A neutral vacancy on the As sublattice in Mo2AsS2 (space group P-1) (30-atom cell) was studied in LDA, where its density of states within about 0.4 eV of the Fermi level equals 0.369 states/eV per atom.
Within r2SCAN, Sn2PbCs2Te4 (space group C2/m) is found to have a hole mass (harmonic mean over directions) of 0.504 m_e.
Within r2SCAN, Cu4Co10VTa (space group Cmmm) (remark: doubtful) is found to have a mean distance from Ta to its 12 nearest neighbours of 2.556 Å.
Within optB86b-vdW, the (110) surface of FeSi2 (space group P4/mmm) (7.6 Å film) is found to have a work function of 5.0 eV. Measurements on FeSi2 (Cmce) find a work function of 4.7 eV (film, ultraviolet photoelectron spectroscopy).
Within r2SCAN, neutral interstitial O in Ti3HfC2N2 (space group R-3m) (32-atom cell) is found to have a density of states within about 0.4 eV of the Fermi level of 0.302 states/eV per atom.
Within LDA, F substituting for N (site 4 of 4) in Mo7RuN8 (space group P3m1) (1 in 16) (remark: doubtful: it includes the strain energy of another functional's geometry) is found to have a substitution energy of 0.9 eV.
GaY5Ge3 (space group Cm) was studied in HSE06, where its calculated band gap equals 0.0 eV.
P at the Sb position (site 1 of 3) in AlGa2Sb3 (space group Cc) (16.7% P) was studied in r2SCAN, where its lattice constant a equals 7.384 Å, its lattice constant b equals 12.79 Å, its lattice constant c equals 7.382 Å, its mean distance from the doped site to its 4 nearest neighbours equals 2.417 Å and its change in volume per atom equals -5.778 %.
Cu at the Zn position (site 3 of 6) in ZnSe (space group Cm) (1 in 18) was studied in LDA (remark: doubtful), where its net spin moment of the cell equals 0.331 μB and its largest spin moment on one atom equals 0.095 μB.
Within SevenNet-l3i5 (machine-learned potential), a neutral vacancy on the Te sublattice (site 1 of 3) in Hg6SSe2Te3 (space group P1) (36-atom cell, from the pure elements) is found to have a defect formation energy of 1.2 eV.
Within BEEF-vdW, TaZr2Ge2 (space group P4/mbm) is found to have a volume of 19 Å³/atom.
Within r²SCAN+D3(BJ)-ATM, N at the O position (next to 1 Bi) in BiBa2KO5 (space group Immm) (1 in 20) is found to have a net spin moment of the cell of 1 μB and a largest spin moment on one atom of 0.773 μB.
Rh4Ru4Mn4SiGe3 (space group P-43m) was studied in PBEsol, where its density equals 10.16 g/cm³, its mean distance to the nearest neighbour equals 2.555 Å, its lattice constant a equals 5.939 Å, its mean distance from Ge to its 8 nearest neighbours equals 2.582 Å and its mean distance from Si to its 8 nearest neighbours equals 2.541 Å.
Within rVV10, ZnV4GeC2 (space group P-6m2) is found to have a density of states within about 0.4 eV of the Fermi level of 0.666 states/eV per atom.
The (10-10) surface of Sc3Rh2In3 (space group P-62m) (19.2 Å film) was studied in r²SCAN+SOC, where its calculated band gap equals 0.0 eV.
A (11-20) surface slab of Ag3Pt (about 8 Å thick ({110} on the underlying cubic axes)) was studied in PBEsol, where its work function equals 4.4 eV.
A (10-10)-oriented surface of CoZrC (space group P-62m) (15.4 Å film) was studied in HSE06 (remark: doubtful: it includes the strain energy of another functional's geometry), where its surface energy equals 2.3 J/m2.
A (110) surface slab of VTiO4 (about 14 Å thick ({112} on the underlying tetragonal axes), with Se for the outermost O) was studied in HSE06, where its work function equals 5.7 eV.
Within r²SCAN+rVV10, a 2D form of GeBi2Se4 (space group R-3m) (2 layers) is found to have an electron affinity of 4.9 eV.
Within HSE06, Ge substituting for In (10-fold site) in BaRh2In9 (space group P6/mmm) (1 in 18) is found to have a density of states within about 0.4 eV of the Fermi level of 0.262 states/eV per atom.
Within SevenNet-0 (machine-learned potential), Ru at the Cr position in cubic CrN (1 in 16) (remark: not the ground state) is found to have a substitution energy of 3.0 eV.
A (110) film of BaCd (about 9 Å thick) was studied in PBEsol, where its calculated band gap equals 0.0 eV.
The (10-10) surface of Sc2RuAl3 (space group P63/mmc) (4.6 Å film) was studied in PBEsol, where its density of states within about 0.2 eV of the Fermi level equals 0.756 states/eV per atom.
Within PBEsol, AlZn2Ba (space group R-3m) is found to have a density of states within about 0.4 eV of the Fermi level of 0.638 states/eV per atom.